{"compound": "Pb₄SO₃", "space_group": "Pm", "method": "rVV10", "hole mass (harmonic mean over directions) [m_e]": 1.473}
{"compound": "CuP₂", "space_group": "P2₁/c", "system": "Zn-on-Cu substitution (Zn_{Cu}), 1/8 substitution", "method": "DFT-LDA", "remark": "doubtful: it includes the strain energy of another functional's geometry", "substitution energy [eV]": 0.79}
{"compound": "lonsdaleite (C)", "system": "(0001) surface, H-terminated 6.2 Å slab", "method": "PBE+D3", "ionization energy [eV]": 3.43}
{"compound": "HfTiO4", "space_group": "P21212", "system": "neutral O vacancy (next to 2 Hf and 1 Ti), 24-atom cell", "method": "r²SCAN", "mean outward shift of the defect site's first shell of neighbours [Å]": 0.035, "largest shift of a host atom [Å]": 0.116}
{"compound": "rock-salt InP", "space_group": "Fm-3m", "system": "(110) surface, 7.8 Å film", "method": "rev-vdW-DF2", "surface energy [J/m²]": 0.74, "expt.": "InP (F-43m): surface energy 0.86 J/m² (single crystal, (110) face, indentation bend fracture)"}
{"compound": "cotunnite-type SrH2", "space_group": "Pnma", "system": "(001) surface, 10.8 Å film", "method": "SevenNet-l3i5 (machine-learned potential)", "surface energy [J/m²]": 0.44}
{"compound": "pyrite FeS2", "space_group": "Pa-3", "system": "neutral Fe vacancy, 24-atom cell", "method": "r²SCAN", "mean outward shift of the defect site's first shell of neighbours [Å]": 0.072, "largest shift of a host atom [Å]": 0.074}
{"compound": "dhcp Cu", "system": "(0001) surface, 14.7 Å slab", "method": "PBE+D4", "density of states within about 0.2 eV of the Fermi level [states/eV per atom]": 0.337}
{"compound": "WSiGe", "space_group": "Cmmm", "system": "Sb-on-Si substitution (Sb_{Si}), 1/12 substitution", "method": "DFT-LDA", "substitution energy [eV]": 2.04}
{"compound": "As4S2Se2BrCl3", "space_group": "Pm", "method": "PBE+D3(BJ)", "formation energy [eV per atom]": -0.44}
{"compound": "Al3GaO6", "space_group": "Cm", "system": "N substituting for O (site 3 of 6), 1 in 24", "method": "GGA-PBEsol", "net spin moment of the cell [μB]": 1, "largest spin moment on one atom [μB]": 0.452}
{"compound": "NiFe", "space_group": "P6̄m2", "system": "(112̄0) surface, 6.2 Å slab", "method": "GGA-PBE", "surface energy [J/m²]": 2.59}
{"compound": "HfNbN₂", "space_group": "P4/mmm", "method": "LAK", "remark": "doubtful: it includes the strain energy of another functional's geometry", "energy of mixing from HfN and NbN in the Fm-3m structure [meV/atom]": -24.90}
{"compound": "Na₅C₃N₆", "space_group": "Im3̄m", "system": "O-on-C substitution (O_{C}), 1/6 substitution", "method": "MACE-MPA-0 (machine-learned potential)", "substitution energy [eV]": 2.93}
{"compound": "ordered Cd₀.₂₅Zn₀.₇₅O", "space_group": "R3m", "system": "Al-on-Zn substitution (Al_{Zn}) (site 2 of 3), 1/12 substitution", "method": "SCAN", "computed widest gap near the Fermi level [eV]": 0.268, "computed gap between filled and empty levels [eV]": 0.000, "expt.": "Cd0.25Zn0.75O (alloy, P63mc): band gap 2.46 eV (film, near-band-edge luminescence)"}
{"compound": "Co₂HfSi₂", "space_group": "I4/mmm", "system": "As-on-Si substitution (As_{Si}), 1/10 substitution", "method": "RPBE", "density of states within about 0.4 eV of the Fermi level [states/eV per atom]": 0.553}
{"compound": "GaBi", "system": "(110) film, about 13 Å thick, with Sb for the outermost Bi", "method": "GGA-PBE", "electron affinity [eV]": 4.07}
{"compound": "RhPt₂", "space_group": "P3̄m1", "system": "+1.5% biaxial strain in the (0001) plane ({111} of the parent cubic lattice)", "method": "GGA-PBE", "lattice constant a [Å]": 2.819, "lattice constant c [Å]": 6.695}
{"compound": "TiB", "space_group": "Pnma", "system": "(010) surface, 4.6 Å slab", "method": "r²SCAN", "density of states within about 0.2 eV of the Fermi level [states/eV per atom]": 0.832}
{"compound": "RbAsF₆", "space_group": "R3̄", "system": "neutral O interstitial (Oᵢ), cell size N_atoms = 24", "method": "r²SCAN", "largest shift of a host atom [Å]": 0.913}
{"compound": "Si₂CGe", "space_group": "P3m1", "method": "MS2", "density of states within about 0.4 eV of the Fermi level [states/eV per atom]": 0.086}
{"compound": "Chevrel-phase BaMo₆S₈", "method": "BLYP", "remark": "doubtful: the average over energy may be far from the value at the Fermi level itself, and can even change the other way", "density of states within about 0.4 eV of the Fermi level [states/eV per atom]": 0.484}
{"compound": "FeTeS", "space_group": "Pmn2₁", "system": "(100) surface, 5.4 Å slab", "method": "GGA-PBEsol", "remark": "doubtful", "work function [eV]": 4.84}
{"compound": "Ge5S2Te3", "space_group": "Cm", "method": "PET-MAD-S 1.6 (machine-learned potential)", "shear modulus (Hill average) [GPa]": 19.87, "Young's modulus (Hill average) [GPa]": 48.41}